r2SCAN run on rhombohedral HfTa2VC3 (R3m, #160) finished: D(E) averaged from about 0.2 eV below to about 0.2 eV above EF = 0.627 states/eV per atom
AM05 run on orthorhombic Zr2Si3Ge (Amm2, #38) finished: D(E) averaged from about 0.2 eV below to about 0.2 eV above EF = 0.251 states/eV per atom
PBEsol+SOC run on tetragonal ScIrCo2 (P4/mmm, #123), on the lattice of ScIrRh2 finished: D(E) averaged from about 0.2 eV below to about 0.2 eV above EF = 1.508 states/eV per atom, highest spin moment of any atom = 1.469 Bohr magnetons, maximum absolute local orbital moment = 0.110 Bohr magnetons
PBEsol run on monoclinic PbSi4C4Sn (Cm, #8) finished: D(E) averaged from about 0.2 eV below to about 0.2 eV above EF = 0.153 states/eV per atom
r2SCAN+rVV10 run on monoclinic Mo5Ni (C2/m, #12) finished: D(E) averaged from about 0.2 eV below to about 0.2 eV above EF = 0.791 states/eV per atom
PBEsol run on CuAu-type LiBi finished: D(E) averaged from about 0.2 eV below to about 0.2 eV above EF = 0.319 states/eV per atom, mean Fermi speed = 13.67 10⁵ m/s
PBEsol run on Fe4CuPd2Ni (P4/mmm) finished: D(E) averaged from about 0.2 eV below to about 0.2 eV above EF = 0.679 states/eV per atom, spin polarization ratio near the Fermi energy = -52.85 %, highest spin moment of any atom = 2.734 Bohr magnetons, MAE (positive for easy axis) = 0.129 meV per atom, magnetocrystalline anisotropy energy density (positive for an easy axis) = 1.694 MJ/m³, mL (most magnetic element) = 0.064 Bohr magnetons
TM run on Fe2B (I4/mcm) finished: D(E) averaged from about 0.2 eV below to about 0.2 eV above EF = 0.661 states/eV per atom, spin polarization ratio near the Fermi energy = -15.70 %, highest spin moment of any atom = 1.927 Bohr magnetons; vs experiment: ordered moment = 1.9 μB (tetragonal CuAl2-type, for Fe)
PBEsol run on tetragonal FeNi6Ge (P4/mmm, #123), +1.6% uniaxial strain along [001], other dimensions held finished: D(E) averaged from about 0.2 eV below to about 0.2 eV above EF = 0.754 states/eV per atom, spin polarization ratio near the Fermi energy = -41.50 %, highest spin moment of any atom = 2.898 Bohr magnetons, MAE (positive for easy axis) = 0.010 meV per atom, magnetocrystalline anisotropy energy density (positive for an easy axis) = 0.148 MJ/m³, mL (most magnetic element) = 0.051 Bohr magnetons
r2SCAN run on tetragonal V8Ta (I4/mmm, #139), -0.75% biaxial strain in the (001) plane finished: D(E) averaged from about 0.2 eV below to about 0.2 eV above EF = 1.543 states/eV per atom, energy relative to the unstrained structure = 1.475 meV per atom, average of the two in-plane principal stresses (tension taken as positive) = -2.133 GPa
PBEsol run on tetragonal V2Pb (I4/mmm, #139), on the lattice of V2Sn finished: D(E) averaged from about 0.2 eV below to about 0.2 eV above EF = 0.662 states/eV per atom, mean Fermi speed = 2.990 10⁵ m/s
r2SCAN+SOC run on tetragonal Hf4ZrN4 (I4/m, #87) finished: D(E) averaged from about 0.2 eV below to about 0.2 eV above EF = 0.404 states/eV per atom
r2SCAN run on TiWCSi (R3m), +1.2% biaxial strain in the (0001) plane finished: D(E) averaged from about 0.2 eV below to about 0.2 eV above EF = 0.651 states/eV per atom, mean Fermi speed = 3.719 10⁵ m/s, energy relative to the unstrained structure = 2.030 meV per atom, average of the two in-plane principal stresses (tension taken as positive) = 2.364 GPa
HSE06 run on trigonal NbReSTe3 (P3m1, #156) finished: D(E) averaged from about 0.2 eV below to about 0.2 eV above EF = 0.722 states/eV per atom
AM05 run on tetragonal MnGaAl (P42/mmc, #131) finished: D(E) averaged from about 0.2 eV below to about 0.2 eV above EF = 0.486 states/eV per atom, spin polarization ratio near the Fermi energy = 1.74 %, highest spin moment of any atom = 1.422 Bohr magnetons
optB88-vdW run on tetragonal YNb2Al4 (I4/mmm, #139) finished: D(E) averaged from about 0.2 eV below to about 0.2 eV above EF = 0.551 states/eV per atom